With vdW-DF-C09, we obtain for Pd2Rb3CsTe4 (C2) an average volume per atom of 34.7 Å³ per atom. Calculations on W2BiCuO8 (P1) ((001) in-plane biaxial strain of -0.5%) with PET-MAD-S 1.6 (machine-learned potential) yield an average volume per atom of 13.3 Å³ per atom. In experiments on unstrained W2BiCuO8 (P1), the volume is 13.12 Å³/atom (diffraction). With optB86b-vdW, we obtain for InTa4GeN2 (P-6m2) an average volume per atom of 14.7 Å³ per atom. With PET-MAD-S 1.6+D3(BJ) (machine-learned potential), we obtain for ordered Cd0.4Hg0.6Se (R3m) an average volume per atom of 28.9 Å³ per atom. Calculations on TiVGe (Ima2) with DFT-r2SCAN yield an average volume per atom of 15.0 Å³ per atom. With GFN1-xTB (tight binding), we obtain for Pt2NbTaS6Se2 (Cm) ((001) in-plane biaxial strain of -3%) an average volume per atom of 16.3 Å³ per atom. Calculations on Al3Cu (P-3m1) with revTPSS yield an average volume per atom of 14.7 Å³ per atom. Calculations on HfO2 (P42/nmc) with PET-OMat-S (machine-learned potential) yield an average volume per atom of 11.2 Å³ per atom. Experiment gives HfO2 (P21/c) a volume of 11.53 Å³/atom (diffraction). Calculations on BeAg2GeO4 (I-4) with DFT-r2SCAN yield an average volume per atom of 11.8 Å³ per atom. Calculations on Ga5RhSc (P4/mmm) with DFT-r2SCAN yield an average volume per atom of 16.8 Å³ per atom. With DFT-PBEsol, we obtain for Ga2Sc6O (Fm-3m) an average volume per atom of 18.1 Å³ per atom. With vdW-DF2, we obtain for Al2GaAs3 (I-4m2) (at 3 gigapascals) an average volume per atom of 24.0 Å³ per atom.